formula  symmetry  system  method  remark  result  experiment
Al3Ga3P4Sb2  Pmm2  -  AM05  doubtful  average electron effective mass 0.32 m_0  -
I6InNa2Sb  R3  -  r2SCAN meta-GGA  -  computed Eg 1.42 eV  -
CuLa2Si3  P-6m2  at the lattice parameters of La2AgSi3  HSE06 hybrid DFT  -  computed Eg 0.00 eV  -
CoGaMn2  F-43m  (111) biaxial strain, ε∥ = +2.4%, ε⊥ = 0  GGA-PBEsol  doubtful  net magnetic moment μ 0.50 μ_B/atom  unstrained CoGaMn2 (F-43m): saturation moment per atom = 0.5125 μB (polycrystal, 5 K, SQUID VSM magnetisation)
C4Ge3Ti  P3m1  -  PET-OMAD-S (machine-learned potential)  -  B0 172 GPa  -
iron(III) tantalate (FeTaO4)  I-4m2  -3.6% equibiaxial strain in (001)  r2SCAN+rVV10  -  net magnetic moment μ 0.00 μ_B/atom  -
B19 MoRh  Pmma  -  WC  -  atomic volume 14.4 A^3/atom  -
CuAu-type copper indium diselenide  -  -  GGA-PBEsol  -  Debye temperature from elastic wave velocities 227.4 K  CuInSe2 (chalcopyrite, I-42d): Debye temperature = 218 K
Mg2STe4Zn3  R3m  -  HSE06 hybrid DFT  -  mass density 4.533 g cm⁻³; mean nearest-neighbour distance 2.608 angstrom; lattice parameter a 4.326 angstrom; unit cell dimension c 53.38 angstrom; average nearest-neighbor distance at the 4-coordinate Zn site 2.633 angstrom  -
Co6TaW  P4/mmm  -  EAM (force field)  -  elastic constant C44 123.2 GPa; Poisson's ratio (Voigt–Reuss–Hill average) 0.384; vL (polycrystal) 4.843 km s⁻¹; vt (polycrystal) 2.103 km s⁻¹; Debye temperature from elastic wave velocities 306.4 K  -
CdSe3Zn2  P3m1  pressurized to 3 GPa  Stillinger-Weber (force field)  -  atomic volume 23.2 A^3/atom  -
In2Ga6Se7S  P3m1  +1% biaxial strain in the (0001) plane, other dimensions held  rVV10  -  ΔE vs. the undeformed cell 1.599 meV/atom; average in-plane stress (tensile positive) 0.934 GPa  -